DFT results

When Bi2O2(TeO3) (Aem2) is measured, the band gap is 3.21 eV. At the HSE06 level, Bi2O2(TeO3) (Aem2) shows a calculated minimum vertical gap between the valence and conduction bands of 3.36 eV and a calculated band gap in the presence of spin-orbit coupling of 3.25 eV.